DFT results

- TlSeS (C2): r2SCAN+rVV10 E_f -0.21 eV/atom
- chalcopyrite MgSiP2 (I-42d): r2SCANh calculated E_gap 2.08 eV; vs expt.: band gap 2.34 eV (chalcopyrite, UV-vis-NIR transmittance)
- Ba3In2O6 (I4/mmm), light: lamp, lifetime: 1, gap: HSE06, bands: semilocal, shift: 0.14: HSE06, with r2SCAN's spin-orbit correction and a shift set by hand (remark: with an input set by hand) calculated band gap Eg in the photovoltaic cell 2.24 eV; vs expt.: band gap 2.8 eV (tetragonal, powder)
- TiV3O9 (Cc), transition: Curie: HSE06 fit to orders paramagnetic Curie temperature θp by energy-mapping analysis with HSE06 2 K
- Fe2TcAl (Fm-3m): r2SCAN μ_0M (r2SCAN) 0.00 T
- CuBSeS (Cc): r2SCAN V/N 15.4 Å^3/atom
- P4ON6 (Pnnm): HSE06 total magnetic moment per atom 0.00 Bohr magnetons per atom
- CuCrO2 (R-3m): r2SCAN+U+rVV10 total magnetic moment per atom 0.00 Bohr magnetons per atom
- DyPt2Si2 (I4/mmm), (102) surface: r2SCAN vacuum work function 4.06 eV
- Ca3PI3 (I4_132): r2SCAN ρ 3.72 g/cm3, E_hull (compound itself excluded from the hull) -17 meV per atom, crystal binding energy relative to isolated atoms 3.67 eV/atom
- Rb2SbF5 (Cmcm): diffusion Monte Carlo on cohesion (with LDA's fixed nodes) DMC cohesive energy 3.88 eV/atom
- Sr4SeS3 (C2/m): a fit to the RPA's screening (on r2SCAN's bands) inverse screening length 1.23 Å⁻¹
- NaCaAsO4 (Cmcm): r2SCAN total magnetic moment per atom 0.00 Bohr magnetons per atom
- (132) Al5As3Se3 surface (Pmm2): r2SCAN+rVV10 surface energy 0.85 J/m^2
- Na3BiO4 (P2/c): r2SCAN V/N 12.9 Å^3/atom; vs expt.: volume 13.08 Å³/atom (diffraction)
- ThRu2Ge2 (I4/mmm): r2SCAN V/N 18.2 Å^3/atom